Calculated properties

GeSi5 (Imm2), (100) surface, 5.8 Å film, hydrogen-capped | PBE | E_vac − E_CBM 3.17 eV
In3GaSe3S (Cm), sheet, 2 layers | rev-vdW-DF2 (remark: doubtful) | E_vac − E_CBM 4.90 eV
CdS (cadmium sulfide) (#194), (11-20)-oriented surface, 11.5 Å thick | r2SCAN+D3(BJ) | E_vac − E_CBM 4.61 eV; vs experiment: CdS (P63mc): electron affinity 4.8 eV (single crystal, photoemission)
Ga5AlN6 (gallium aluminum nitride) (#157), (10-10)-oriented surface, 9.5 Å thick | PBEsol+D3(BJ) | E_vac − E_CBM 3.75 eV
BiSeI (#62), (010)-oriented surface, 6.3 Å thick | PBE+D3(BJ) | E_vac − E_CBM 4.06 eV; vs experiment: BiSeI (Pnma): electron affinity 4.1 eV (film, UPS ionisation energy minus the measured optical gap)
Al2Cl5F, ultrathin sheet | PW91 | E_vac − E_CBM 2.26 eV
ordered Ga0.5Al0.5Sb (#156), (11-20)-oriented surface, 8.8 Å thick | PBE | E_vac − E_CBM 3.94 eV
TiSi3C4 (#156), (11-20)-oriented surface, 6.3 Å thick | HSE06 | E_vac − E_CBM 3.60 eV
Ruddlesden-Popper CdRb2Cl4, (100)-oriented surface, 10.4 Å thick | r2SCAN | E_vac − E_CBM 2.58 eV
GeSb2Te4 (R3m), sheet, 1 layer | HSE06 (remark: doubtful) | E_vac − E_CBM 4.99 eV
GaP (gallium phosphide), (110)-oriented surface, 11.7 Å thick | r2SCAN+rVV10 | E_vac − E_CBM 4.20 eV; vs experiment: electron affinity 3.74 eV ((110) face, photoemission ionisation energy less the band gap)
GaAlO3 (gallium aluminum oxide), thin film exposing the (100) face, roughly 12 angstroms thick, using the ordered phase's crystallographic axes, outermost aluminum atoms replaced by indium | PBE | E_vac − E_CBM 4.33 eV
rutile GeO2 (P42/mnm), (110) surface, 12.5 Å film | r2SCAN | E_vac − E_CBM 5.99 eV
thenardite (Na2SO4), (010)-oriented surface, 9.5 Å thick | LDA | E_vac − E_CBM 2.22 eV
ordered GaP0.5Sb0.5 (#156), (11-20)-oriented surface, 8.3 Å thick | PBE | E_vac − E_CBM 3.87 eV
rutile TiO2 (P42/mnm), (110) surface, 9.7 Å film | HSE03 | E_vac − E_CBM 5.72 eV; vs experiment: TiO2 (rutile, P42/mnm): electron affinity 4 eV